First-principles data

Formula  Symmetry  System  experimental value  Functional  Atomic volume [Å3/atom]
orthorhombic BiCoS  Pmn21, #31  -  -  HSE12s  18.3
tetragonal PdCo2Mn  P4mm, #99  -  -  PET-OMat-S (machine-learned potential)  12.8
hexagonal Ti3La  P-6m2, #187  -  -  PBEsol  19.9
Y3LuGa2B2  Cm  -  -  r2SCAN  19.8
In2Ga3SbAs4  R3m  -  -  PET-MAD-S 1.6 (machine-learned potential)  26.2
cubic YLaCd4  F-43m, #216  -  -  r2SCAN  25.0
Be5Pd  F-43m  -  -  LDA  8.5
Bi2Te3-type indium sesquitelluride  -  +3% axial strain in the [11-20] direction  unstrained In2Te3 (F-43m): volume 35.18 Å³/atom (diffraction)  rVV10  32.5